We ran r²SCAN on the (021) surface of Sr2Pt4In3 (Cmce) (remark: perhaps lowered by a distortion) and found that its specific surface energy is 0.88 J/m².
We ran perturbation theory (r²SCAN) on monoclinic TeSe2 (C2) and found that its AMSET input high-frequency relative permittivity is 15.9.
We ran r²SCAN, from the optical spectrum on YZr2Sn (Fm-3m) and found that its intraband plasma frequency is 3.31 eV.
When orthorhombic Ca2Si is calculated with r²SCAN, the rigidity modulus is 24 GPa and the modulus of elasticity is 60 GPa.
We ran r²SCAN+rVV10 on the (11-20) surface of FeCo3Al2 (P-3m1) and found that its work function Φ is 4.91 eV.
We ran GGA-PBEsol on orthorhombic Y2Ni2Sn (Immm) and found that its volume per atom is 19.3 Å3/atom.
When GdZnAsO (P4/nmm) is calculated with r²SCAN, the density ρ is 7.42 g/cm^3, the decomposition energy (negative if stable) is -59 meV atom⁻¹ and the cohesive energy Ec is 4.80 eV/atom.
Experiment gives ScAg2In (Fm-3m) a volume of 18.97 Å³/atom (diffraction). When Heusler ScAg2In is calculated with r²SCAN, the volume per atom is 19.1 Å3/atom.
When the hexagonal Ta3Te4 (21-30) surface (P6_3/m) is calculated with r²SCAN+rVV10, the specific surface energy is 0.77 J/m².
We ran r²SCAN on rhombohedral CdIn4As4Se (R3m) and found that its incompressibility is 56 GPa.
When the orthorhombic Hf3PdC (0 1 1) surface (Cmcm) is calculated with r²SCAN, the work function Φ is 3.83 eV.
We ran an optimally tuned hybrid (PBE-based) on MgZnS2 (P-4m2) and found that its tuned short-range exact-exchange mixing parameter is 35.9 % and its second central moment of the Wannier function used in the tuning procedure is 2.04 Å².
When orthorhombic Sr3CaS4 (Cmmm) is calculated with r²SCAN, the ΔHf is -2.45 eV/atom.
When the (221) surface of Zr3Al2N (P4132) is calculated with r²SCAN, the specific surface energy is 1.84 J/m².
When rhombohedral SmAgO2 (R-3m) is calculated with r²SCAN, the volume per atom is 17.7 Å3/atom.
Experiment gives GeAs2 (Pbam) a band gap of 1.06 eV (orthorhombic GeAs2 type). We ran HSE06 on GeAs2 (Pbam) and found that its calculated minimum vertical gap between the valence and conduction bands is 1.36 eV.